Simulation summary

monoclinic LiBeAl3Si33C36 (space group Cm) was studied in r2SCAN meta-GGA, where its computed band-gap energy equals 2.45 eV.

monoclinic Al39AsP40 (space group Cm) was studied in HSE06 hybrid DFT, where its computed band-gap energy equals 1.95 eV.

Within G0W0 with spin-orbit coupling, monoclinic RhSiSe (space group P2_1/c) is found to have a computed band-gap energy of 1.17 eV.

NaLiMgSiTe4 (space group Pc) was studied in an optimally tuned hybrid with spin-orbit coupling, where its computed band-gap energy equals 3.13 eV.

Hg2AlBr5 (space group C2221) was studied in HSEsol, where its computed band-gap energy equals 3.65 eV.

Sr6Cd2As2S5 (space group R-3m) was studied in an optimally tuned hybrid with spin-orbit coupling, where its computed band-gap energy equals 1.93 eV.

Within G0W0 with spin-orbit coupling, triclinic Cs8Zr3Ti11GeTaAsO35 (space group P1) is found to have a computed band-gap energy of 3.57 eV.

Within HSE06 hybrid DFT, hexagonal CsDyS2 (space group P6_3/mmc) (remark: 4f levels left out) is found to have a computed band-gap energy of 3.07 eV.

monoclinic Al13O20 (space group C2/m) was studied in HSE06 hybrid DFT, where its computed band-gap energy equals 0.00 eV.

rhombohedral Mn3Ni3Al2 (space group R3m) was studied in r2SCAN meta-GGA, where its computed band-gap energy equals 0.00 eV.

Within DD-r²SCANH, rhombohedral Ca3SiO5 (space group R3m) is found to have a computed band-gap energy of 6.43 eV.

Within HSE06 hybrid DFT, cubic Ru3Ga2As5 (space group I-43m) is found to have a computed band-gap energy of 0.48 eV.

Within r2SCAN meta-GGA, rhombohedral Ni3In2Rh3O12 (space group R3) is found to have a computed band-gap energy of 0.00 eV.

rhombohedral RaTiO3 (space group R3m) was studied in r²SCAN+rVV10, where its computed band-gap energy equals 3.15 eV.

Within r²SCAN+D4, monoclinic GaAl2Se3 (space group C2/c) is found to have a computed band-gap energy of 1.55 eV.

beta-V2O5 was studied in HSE06 hybrid DFT, where its computed band-gap energy equals 2.89 eV. Measurements on V2O5 (Pmmn) find a band gap of 2.17 eV.

AgAsO3 (space group F-43m) was studied in HSE06 hybrid DFT, where its computed band-gap energy equals 1.09 eV.

orthorhombic MgInO(PO4) (space group Pnma) was studied in HSE06 hybrid DFT, where its computed band-gap energy equals 5.26 eV.

trigonal Pb2MgCl6 (space group P-3) was studied in HSE06 hybrid DFT, where its computed band-gap energy equals 4.83 eV.

Within r²SCAN+U+rVV10, monoclinic BC19N4 (space group Cm) is found to have a computed band-gap energy of 0.00 eV.

Within HSE06 hybrid DFT, orthorhombic Ba2ScInTeSe4 (space group Cmc2_1) is found to have a computed band-gap energy of 1.40 eV.

MoO3 (space group I-42d) was studied in G0W0 with spin-orbit coupling, where its computed band-gap energy equals 3.66 eV. Experiment gives MoO3 (Pnma) a band gap of 2.9 eV (direct).

Within HSE06 hybrid DFT, orthorhombic Li2O (space group Pnma) is found to have a computed band-gap energy of 7.49 eV. In experiments on Li2O (Fm-3m), the optical gap is 6.6 eV (optical absorption).

Within r2SCAN meta-GGA, Y3O (space group R-3c) is found to have a computed band-gap energy of 0.00 eV.

Within r2SCAN meta-GGA, tetragonal Y4ZrN5 (space group I4/m) is found to have a computed band-gap energy of 0.00 eV.

Within HSE06 hybrid DFT, Sr11O10S (space group R-3m) is found to have a computed band-gap energy of 2.98 eV.

Within DD-r²SCANH with spin-orbit coupling, K2CaBr4 (space group Pbam) is found to have a computed band-gap energy of 7.27 eV.

cubic CoCuZnGa (space group F-43m) (nonmagnetic calculation) was studied in r2SCAN meta-GGA, where its computed band-gap energy equals 0.00 eV.

Within r²SCAN+rVV10, rhombohedral AlSe (space group R3m) is found to have a computed band-gap energy of 1.48 eV.

rhombohedral CrRhO3 (space group R32) was studied in HSE06 hybrid DFT, where its computed band-gap energy equals 3.09 eV.

Within r²SCANh, triclinic Sr8CuSn7O24 (space group P-1) is found to have a computed band-gap energy of 0.81 eV.

Within r²SCAN+U, triclinic Fe12(BO3)(CO3)11 (space group P1) is found to have a computed band-gap energy of 0.83 eV.